Simulation summary

Q: What does HSE06 give for Cs3FeF6 in Fm-3m, #225?
A: The theoretical bandgap is 5.17 eV.

Task: estimate the PBEsol result for Sc4In3N7 in R-3m (R-3m order with 43% unlike pairs).
Answer: formation energy -1.30 eV atom⁻¹

Q: What does PBE give for CoAl in Pmm2, #25 (ε_[001] = -0.75%, uniaxial)?
A: The average volume per atom is 12.2 A^3/atom.

Task: estimate the LDA result for Ga2AlP3 in P3m1, #156 (ε_[0001] = +2%, uniaxial).
Answer: E_strain 3.838 meV per atom and uniaxial stress (tension positive) 3.129 GPa

Q: What does PBEsol give for ThIr2Si2 in P4/nmm (-1.5% biaxial strain in the (001) plane)?
A: The ⟨σ∥⟩ (tension positive) is -4.830 GPa.

Q: What does r²SCAN+rVV10 give for ZrVN2 in R-3m, #166 (under 6 GPa)?
A: The density of states N(E) averaged over approximately EF ± 0.2 eV is 0.469 states/eV per atom and the average electron speed at the Fermi level is 4.436 10⁵ m/s.

Task: estimate the r²SCAN result for tetragonal perovskite KNbO3 (ε_biax = -2.4% in the (001) plane) (remark: doubtful: it relaxed to a cell whose proportions differ from the given one's by over 8%; without LO-TO splitting).
Answer: highest Γ-point phonon frequency 709 cm-1
In the lab, unstrained KNbO3 (orthorhombic perovskite, Amm2) shows a highest zone-centre phonon of 600 cm⁻¹ (ceramic, 300 K, Raman).

Q: What does PET-OMAD-S (machine-learned potential) give for TaW4CN4 in P-6m2, #187?
A: The elastic constant C44 is 139.9 GPa.

Q: What does MACE-MPA-0 (machine-learned potential) give for CoPt2Al2 in Imm2, #44?
A: The bulk modulus is 179 GPa.

Task: estimate the PET-MAD-S 1.6+D3(BJ) (machine-learned potential) result for Rb2CaH2Cl2 in P4/mmm.
Answer: average volume per atom 29.1 A^3/atom

Task: estimate the PBEsol result for rutile-type SiO2.
Answer: total-energy difference E − E_P6322 -99.44 meV per atom

Q: What does GFN1-xTB (tight binding) give for WMo3S3Se5 in P3m1 (+1.6% biaxial strain in the (0001) plane)?
A: The theoretical bandgap is 0.46 eV.

Q: What does PBE give for Mg2ScGa3O8 in Cm, #8?
A: The formation energy is -2.35 eV atom⁻¹.

Task: estimate the PBE+U result for La3GdO4Cl4 in Pmm2, #25.
Answer: formation energy -3.58 eV atom⁻¹

Task: estimate the PET-MAD-S 1.6 (machine-learned potential) result for Ga3AsSb2 in Cc, #9 (Cc ordering).
Answer: average volume per atom 26.7 A^3/atom

Task: estimate the PET-MAD-S 1.6 (machine-learned potential) result for HfGeTiSiO8 in I-4m2, #119.
Answer: average volume per atom 10.8 A^3/atom

Task: estimate the r²SCAN+rVV10 result for Rb3Ca2Cl7 in I4/mmm, #139 (ε_biax = +2% in the (110) plane).
Answer: direction-averaged hole mass mh (harmonic mean) 2.283 m_e

Q: What does rev-vdW-DF2 give for Ge2Ga2S5 in P-3m1?
A: The average volume per atom is 19.3 A^3/atom.

Q: What does r²SCAN give for ordered Ta0.4Nb0.6N in C2/m, #12 (under 16 GPa)?
A: The lattice parameter a is 10.28 Å, the b lattice parameter is 3.025 Å, the c-axis length is 7.544 Å, the mass per unit volume is 11.47 g cm⁻³, the average nearest-neighbour interatomic distance is 2.128 Å and the shortest N–X distance (X in the first shell) is 2.055 Å.

Task: estimate the HSE06 result for Li3LaPAs in P3m1.
Answer: theoretical bandgap 0.84 eV

Q: What does vdW-DF-C09 give for Fe5Co4Pd in P4/mmm, #123 (ε_biax = -2% in the (001) plane) (remark: doubtful: the k-mesh, or the interpolation on it, may be too coarse)?
A: The density of states N(E) averaged over approximately EF ± 0.2 eV is 0.748 states/eV per atom and the spin polarization ratio near the Fermi energy is -56.26 %.

Task: estimate the HSE06@PBE result for ordered Sn0.2Si0.8C in I-4, #82.
Answer: theoretical Eg (direct) 3.003 eV

Task: estimate the PBEsol result for IrPt3Si4 in Pm, #6.
Answer: density of states N(E) averaged over approximately EF ± 0.2 eV 0.229 states/eV per atom

Q: What does r²SCAN give for rock-salt BeTe?
A: The density of states N(E) averaged over approximately EF ± 0.2 eV is 0.268 states/eV per atom, the average electron speed at the Fermi level is 6.725 10⁵ m/s and the E − EWZ is 584.1 meV per atom.

Q: What does CHGNet 0.3.0 (machine-learned potential) give for L10 NiFe in P4/mmm (-0.5% biaxial strain in the (001) plane)?
A: The average volume per atom is 11.2 A^3/atom.
In the lab, unstrained NiFe (P4/mmm) shows a volume of 11.49 Å³/atom (diffraction).

Q: What does PET-MAD-S 1.6 (machine-learned potential) give for ordered HgS0.5Se0.5 in P-4m2, #115?
A: The lowest optical-branch frequency at the BZ center (negative for an imaginary mode) is 24.70 cm-1.

Task: estimate the HSE06 result for an ultrathin sheet of PbO (uniaxial strain of +3% in the sheet plane, transverse to the shortest primitive vector).
Answer: theoretical Eg (direct) 3.393 eV

Task: estimate the GFN1-xTB (tight binding) result for W2PtS4Se2 in Cm (remark: doubtful: it relaxed to a cell whose proportions differ from the given one's by over 8%).
Answer: average volume per atom 18.4 A^3/atom

Q: What does PBE give for hexagonal GaN?
A: The shear modulus (VRH average) is 103.7 GPa, the Hill-averaged Young's modulus is 259.0 GPa, the elastic constant C11 is 323.4 GPa, the elastic constant C12 is 113.8 GPa and the elastic constant C13 is 80.24 GPa.
In the lab, GaN (P63mc) shows a shear modulus of 118 GPa, a Young's modulus of 320 GPa, a C11 of 390 GPa (wurtzite), a C12 of 145 GPa (298 K) and a C13 of 106 GPa (wurtzite).

Task: estimate the PBE+D3(BJ) result for Ga2AlPAs2 in I-4m2, #119.
Answer: direction-averaged hole mass mh (harmonic mean) 0.175 m_e

Q: What does PBEsol give for an ultrathin sheet of Ba3SnO4 (uniaxial strain εxx = +1%, x ∥ shortest lattice vector) (remark: doubtful)?
A: The CBM depth below vacuum is 2.89 eV.

Task: estimate the LDA result for Cd5S2SeTe2 in R3m, #160 (ε_[0001] = -2.25%, uniaxial).
Answer: E_strain 2.698 meV per atom and uniaxial stress (tension positive) -1.338 GPa